According to HSE06, ilmenite-type NaNbO₃ (#148) has a calculated direct band gap of 5.66 eV. As measured, NaNbO3 (Pbcm) has a smallest direct gap of 4.45 eV (295 K, spectroscopic ellipsometry).
At the r2SCANh level, antiperovskite Mg₃NSb shows a calculated direct band gap of 1.77 eV, a calculated E_g^SOC of 1.53 eV, a density of 4.25 g cm⁻³ and an energy above the lowest-energy combination of other phases of -39 meV/atom. As measured, Mg3NSb (Pm-3m) has a smallest direct gap of 1.3 eV (film, 295 K, optical absorption onset).
At the HSE06 level, AgAuO₄Sc₂ (#59) shows a calculated direct band gap of 3.40 eV and a calculated E_g^SOC of 3.03 eV.
According to HSE06, Cd₃HgO₁₄Ta₄ (#166) has a calculated direct band gap of 3.73 eV, a density of 8.74 g cm⁻³ and an energy above the lowest-energy combination of other phases of -2 meV/atom.
According to HSE06, LiBaAl3N4 (P42/m) has a calculated direct band gap of 3.59 eV.
At the HSE06 level, V2SiO4 (Fd-3m) shows a calculated direct band gap of 3.08 eV.
At the HSE06 level, B₃Ba₅NaO₉Te (#140) shows a calculated direct band gap of 2.00 eV, a calculated E_g^SOC of 1.98 eV, a density of 4.87 g cm⁻³ and an energy above the lowest-energy combination of other phases of 47 meV/atom.
At the HSE06 level, As₂Mg₂O₇ (#14) shows a calculated direct band gap of 5.05 eV and a calculated E_g^SOC of 4.95 eV.
According to r2SCAN+rVV10, F₆NeS (#63) has a calculated direct band gap of 7.39 eV.
According to HSE06+D3, Be₂CuGaTe₄ (#7) has a calculated direct band gap of 1.94 eV, a calculated E_g^SOC of 1.34 eV, a density of 5.83 g cm⁻³ and an energy above the lowest-energy combination of other phases of 15 meV/atom.
At the r2SCANh level, Mg11As4Se5 (I-4m2) shows a calculated direct band gap of 2.41 eV, a calculated E_g^SOC of 2.36 eV, a density of 3.20 g cm⁻³ and an energy above the lowest-energy combination of other phases of 34 meV/atom.
At the r2SCANh level, HgGaO2 (P2/m) shows a calculated direct band gap of 0.59 eV, a calculated E_g^SOC of 0.66 eV, a density of 8.18 g cm⁻³ and an energy above the lowest-energy combination of other phases of 73 meV/atom.
According to PBEsol, Ga2Ge2O7 (C2/m) has a calculated direct band gap of 2.59 eV.
At the HSE06 level, Al₂Ge₅O₁₃ (#2) shows a calculated direct band gap of 4.55 eV.
According to HSE06, BP (P63mc) has a calculated direct band gap of 3.83 eV and a density of 3.00 g cm⁻³. In experiments on BP (F-43m), the smallest direct gap is 4.25 eV (film, photo- and electroreflectance). In experiments on BP (cubic, F-43m), the density is 2.97 g/cm³.
At the HSE06 level, BeB12H12 (P42/m) shows a calculated direct band gap of 6.05 eV.